Calculated properties

In experiments on NaF (Fm-3m), the formation enthalpy is -573.65 kJ/mol (298.15 K). At the PET-MAD (a learned potential that was trained on r2SCAN), at its own relaxed structure and not DFT's level, villiaumite (sodium fluoride) shows a ΔEf of -3.0 eV atom⁻¹.
As measured, HgCr2Se4 (Fd-3m) has an ordered moment of 3 μB (for Cr, 2 K, saturation magnetization per Cr ion). At the vdW-DF3-opt2 level, spinel mercury chromium selenide shows a site-resolved spin magnetic moment of Cr of 2.83 μB.
According to r2SCANh, hexagonal Ta-Mn compound TaMn₂ [P6₃/mmc] (remark: in its own antiferromagnetic order) has a magnetic moment of 0.0 μB per atom.
Experiment gives CsCeCdSe3 (Cmcm) a volume of 32.91 Å³/atom (153 K, diffraction). At the GGA-PBE level, CsCeCdSe3 [Cmcm] shows a volume per atom of 35 Å^3/atom.
At the AM05 level, tetragonal gadolinium rhodium silicide (GdRh₂Si₂) [I4/mmm] shows a site-resolved spin magnetic moment of Gd of 6.99 μB.
According to HSE, YbAl2 [Fd-3m] has a ΔEf of -0.4 eV atom⁻¹.
According to LAK, lanthanum hafnium oxide pyrochlore has a volume per atom of 15 Å^3/atom.
In the lab, Fe2As (P4/nmm) shows a volume of 13.10 Å³/atom (diffraction). At the vdW-DF-cx level, tetragonal diiron arsenide (Fe₂As) [P4/nmm] shows a volume per atom of 12 Å^3/atom.
Experiment gives BaS (Fm-3m) an electronic permittivity of 4.64 (rock-salt). At the revPBE+D3 level, rock salt barium sulphide [Fm-3m] shows a high-frequency relative permittivity of 4.73.
According to HSE, scheelite-type calcium tungsten oxide (r²SCAN-relaxed geometry) has a computed smallest direct gap of 5.70 eV.
In experiments on BaSn2S5 (Pccn), the volume is 25.21 Å³/atom (293 K, diffraction). According to r2SCAN+rVV10, BaSn2S5 [Pccn] has a volume per atom of 25 Å^3/atom.
In experiments on GaP (F-43m), the C44 is 70.33 GPa (single crystal, 300 K). At the rVV10 level, gallium(III) phosphide (GaP) shows an elastic tensor component C33 of 122 GPa, an elastic tensor component C44 of 63.2 GPa and an elastic tensor component C66 of 63.2 GPa.